intermetallic NiSn (C2/m)
functional: SG4
volume: 16 Å3/atom
experiment: NiSn (P63/mmc): volume 18.18 Å³/atom (diffraction)

rhombohedral Al4C3 (R-3m), +3.6% shear strain between [1-100] and [11-20]
functional: HSE06
remark: doubtful
conduction-band effective mass: 0.33 m0